* monoclinic CuAgAl2S2Te2 (space group C2, no. 5), 50% unlike-species pairs, P1 ordering: OFR2 mean electron effective mass 0.19 m_e
* triclinic Zr2PdS6 (space group P-1, no. 2): HSE06+D3 mean electron effective mass 0.44 m_e
* orthorhombic ordered Ga0.25Al0.75P (space group Amm2, no. 38): PBEsol+D3 (remark: doubtful) mean electron effective mass 0.36 m_e
* trigonal Mg6SeS2Te3 (space group P31m, no. 157), under biaxial strain of +1% in the (0001) plane, other dimensions fixed: r2SCAN meta-GGA mean electron effective mass 0.25 m_e
* tetragonal Ca2TiO4 (space group P4_122, no. 91), +1.5% [001] uniaxial strain: r2SCAN meta-GGA mean electron effective mass 1.45 m_e
* orthorhombic Sr2CaNAs (space group Imma, no. 74): HSEsol mean electron effective mass 0.20 m_e
* rhombohedral Mg2Pb3SSe4 (space group R3m, no. 160): vdW-DF-C09 mean electron effective mass 0.76 m_e
* tetragonal bismuth oxyselenide (space group I4/mmm, no. 139), -1.5% [100] uniaxial strain: DFT-LDA (remark: doubtful: the gap is so narrow that the bands may be inverted) mean electron effective mass 0.15 m_e; vs measured: unstrained Bi2O2Se (I4/mmm): electron mass = 0.37 m_e (along c)
* monoclinic Mo3Se2S2Te2 (space group Cm, no. 8), at p = 1.5 GPa: rVV10 (remark: doubtful) mean electron effective mass 0.66 m_e
* trigonal ordered Mg0.5Zn0.5S (space group P3m1, no. 156): PBEsol+D3(BJ) mean electron effective mass 0.20 m_e
* rhombohedral CsBiSSe (space group R3m, no. 160), -0.8% biaxial strain parallel to (0001): TASK mean electron effective mass 0.28 m_e
* Mg5SSeTe3 (space group R3m), +2.4% uniaxial strain along [1-100]: DFT (PBEsol) mean electron effective mass 0.20 m_e
* Li5AgO4 (space group C2/m): r2SCAN meta-GGA mean electron effective mass 1.01 m_e
* rhombohedral CTl4Cl6O (space group R3m, no. 160): rev-vdW-DF2 (remark: doubtful) mean electron effective mass 0.94 m_e
* RbAgC2 (space group P42/mmc), on the lattice of CsAgC2: DFT (PBEsol) mean electron effective mass 0.45 m_e
* monoclinic barium orthosilicate (space group P2_1/m, no. 11), -2.4% biaxial strain parallel to (100): HSE06 hybrid DFT mean electron effective mass 0.45 m_e
* rhombohedral ZnAs2Te (space group R3m, no. 160), +0.5% biaxial strain parallel to (0001): v2-sregTM (remark: doubtful) mean electron effective mass 0.35 m_e
* tetragonal Mg3Cd2ZnS6 (space group P-4m2, no. 115): BEEF-vdW mean electron effective mass 0.22 m_e
* trigonal NaLiSc2S4 (space group P3m1, no. 156), -3% biaxial strain parallel to (0001): MS2 mean electron effective mass 0.74 m_e
* monoclinic SbIn3O6 (space group P2_1/m, no. 11): DFT (PBEsol) (remark: doubtful: it relaxed to a cell whose proportions differ from the given one's by over 8%) mean electron effective mass 0.50 m_e
* AlB4N3P2 (space group Fmm2): DFT-LDA mean electron effective mass 0.45 m_e
* wurtzite zinc sulphide, [1-100]–[11-20] shear strain: +1.2%: DFT-LDA mean electron effective mass 0.17 m_e; vs measured: unstrained ZnS (P63mc): electron mass = 0.28 m_e (experimental value quoted from Madelung's 1992 compilation)
* tetragonal Cu2HgSiS4 (space group I-42m, no. 121), at p = 6 GPa: OFR2 mean electron effective mass 0.17 m_e
* orthorhombic SiCl2F3I (space group Cmce, no. 64), at p = 0.5 GPa: DFT-LDA mean electron effective mass 1.61 m_e